First-principles data

DFT (PBEsol) gives CaMn2Bi2 (P-3m1) a largest spin moment on one atom of 3.921 μB. In experiments on it, the ordered moment is 3.85 μB (for Mn, at 5 K, by neutron diffraction, on a powder).
DFT (PBEsol) gives a (100)-oriented surface of PuOBr (P4/nmm) (4.0 Å thick) a largest spin moment on one atom of 4.194 μB.
DFT (LDA) gives a nanosheet of Ag2RuBr6 (R-3) (2-layer slab) a largest spin moment on one atom of 1.170 μB.
hybrid DFT (HSE06) predicts that perovskite NdScO3 has a largest spin moment on one atom of 2.880 μB. Experimentally, it has an ordered moment of 2.07 μB (for Nd, 0.5 K, powder neutron diffraction).
DFT (PBEsol) gives a (010)-oriented surface of Ba2RuO2Se2 (C2/m) (6.0 Å thick) a largest spin moment on one atom of 1.144 μB.
PBEsol+SOC predicts that BaOsTeO6 (P312) (remark: doubtful: the moment doesn't fit the electron count, so bands are partly filled on this k-mesh) has a largest spin moment on one atom of 1.361 μB and a largest orbital moment on one atom, in size of 0.022 μB.
DFT (LDA) gives CoSb2O6 (P-31m) (remark: not the ground state) a largest spin moment on one atom of 2.543 μB. Experimentally, CoSb2O6 (P42/mnm) has an ordered moment of 3.3 μB (for Co, give or take 0.2, extrapolated to 0 K, by neutron diffraction).
hybrid DFT (HSE06) gives Ti2Mn3Te4 (Cm) (remark: doubtful) a largest spin moment on one atom of 4.044 μB.